{"compound": "BiSr2H", "space_group": "P4/nmm, no. 129", "method": "DFT-r2SCAN", "crystallographic density Dx [g/cm3]": 5.66, "energy above the convex hull of competing phases [meV/atom]": -23}
{"compound": "Nb3As", "space_group": "I-4", "method": "r²SCAN, from the Fermi surface", "mean free-carrier plasma frequency ωpl [eV]": 1.75}
{"compound": "half-Heusler TiCoAs", "space_group": "F-43m", "system": "temperature: 300", "method": "DFT-r2SCAN", "lattice thermal conductivity along the most conductive direction at 300 K (BTE, r2SCAN) [W/mK]": 36.08, "κ_lat along the lowest-conductivity axis (T = 300 K, BTE, r²SCAN) [W/mK]": 36.08, "lattice thermal conductivity anisotropy ratio κ_max/κ_min at 300 K (BTE, r2SCAN)": 1.00, "average LTC at 300 K excluding isotope scattering, from r2SCAN Boltzmann transport calculations [W/mK]": 36.92, "average frequency-normalised phonon linewidth at 300 K (Boltzmann transport, r2SCAN) [%]": 0.2, "r2SCAN BTE coherent share of κ_lat at 300 K [%]": 0.0}
{"compound": "cubic dicalcium silicide", "method": "DFT-r2SCAN", "r2SCAN electronic dielectric constant": 9.70}
{"compound": "ordered SrSn0.5Si0.5O3", "space_group": "Fm-3m, no. 225", "method": "DFT-HSE06", "E_form [eV per atom]": -2.55}
{"compound": "HgLaI5", "space_group": "Pm, no. 6", "method": "r²SCAN+rVV10", "remark": "or more", "maximum eigenvalue of the hole effective-mass tensor [m0]": 50}
{"compound": "BeCu", "space_group": "Pm-3m, no. 221", "method": "DFT-PBE", "crystallographic density Dx [g/cm3]": 6.16, "energy above the convex hull of competing phases [meV/atom]": 3, "cohesive energy (E_coh) [eV per atom]": 3.73, "DOS at EF [per eV per atom]": 0.25}
{"compound": "K2ZnH4 (potassium tetrahydridozincate)", "space_group": "Pnma, no. 62", "method": "rev-vdW-DF2", "E_form [eV per atom]": -0.29}
{"compound": "MoSeS (molybdenum sulfoselenide)", "space_group": "P3m1, no. 156", "expt.": "MoSeS (Janus 2H-type monolayer, P3m1): highest zone-centre phonon = 444 cm⁻¹ (monolayer, 10 K, Raman)", "method": "r²SCAN+rVV10, harmonic", "min. optical phonon freq. at Γ (DFT-r2SCAN, neg. if imag.) [1/cm]": 10, "frequency of the top phonon branch at Γ at the r2SCAN level, ignoring LO-TO splitting [1/cm]": 462, "softest cell-doubling zone-boundary phonon in r2SCAN (imaginary frequencies given as negative) [1/cm]": -259, "ω of the most imaginary phonon mode (vdW-corrected r2SCAN, negative, 0 if absent) [1/cm]": -259, "ω_max (r2SCAN) [1/cm]": 462}
{"compound": "PtCs2Te2", "space_group": "Immm, no. 71", "method": "r²SCAN, of the electrons alone, at long wavelengths", "birefringence": 0.940, "index of refraction (n)": 2.492}
{"compound": "Ti3Si", "space_group": "Pm-3n, no. 223", "method": "anisotropic Eliashberg theory in PBEsol", "Tc (aniso. Eliashberg) [K]": 19.2}
{"compound": "A15 SnZr3", "space_group": "Pm-3n, no. 223", "method": "DFT-r2SCAN", "net spin moment [μ_B/atom]": 0.25}